{"compound": "orthorhombic NbVN2", "space_group": "Pmm2", "system": "uniaxially strained by -1.5% along [100], zero transverse strain", "method": "DFT (PBEsol)", "DOS within ~0.4 eV of E_F [states/eV per atom]": 0.183, "E_strained − E_unstrained [meV atom⁻¹]": 4.323, "uniaxial stress (tension positive) [GPa]": -9.552}
{"compound": "rhombohedral Mg2Au3Zn", "space_group": "R-3m", "method": "DFT (PBE)", "formation energy from the elements [eV/atom]": -0.4}
{"compound": "InP", "method": "GFN1-xTB (tight binding)", "V/N [Å3/atom]": 27, "expt.": "volume 25.03 Å³/atom (diffraction)"}
{"compound": "monoclinic Pb6HgZnSe8", "space_group": "P2/m", "method": "DFT (PBE)", "theoretical band gap E_g [eV]": 0.8}
{"compound": "monoclinic SnGe4SeTe4", "space_group": "Cm", "system": "-1% biaxial strain parallel to (100)", "method": "DFT-LDA", "electron band mass [m_0]": 0.29}
{"compound": "trigonal ScGaAl2N4", "space_group": "P3m1", "method": "DFT (PBE)", "length of lattice vector a [Å]": 3.243, "c-axis lattice parameter [Å]": 10.45, "volumetric mass density [g cm⁻³]": 3.922, "average nearest-neighbor distance [Å]": 1.943}
{"compound": "Sb2Te3", "system": "sheet, -2% biaxial strain in its plane", "method": "DFT (PBE)", "CBM depth below vacuum [eV]": 4.0}
{"compound": "tetragonal NbSiAs", "space_group": "P4/nmm", "method": "r2SCAN meta-GGA", "V/N [Å3/atom]": 16, "expt.": "volume 16.04 Å³/atom (diffraction)"}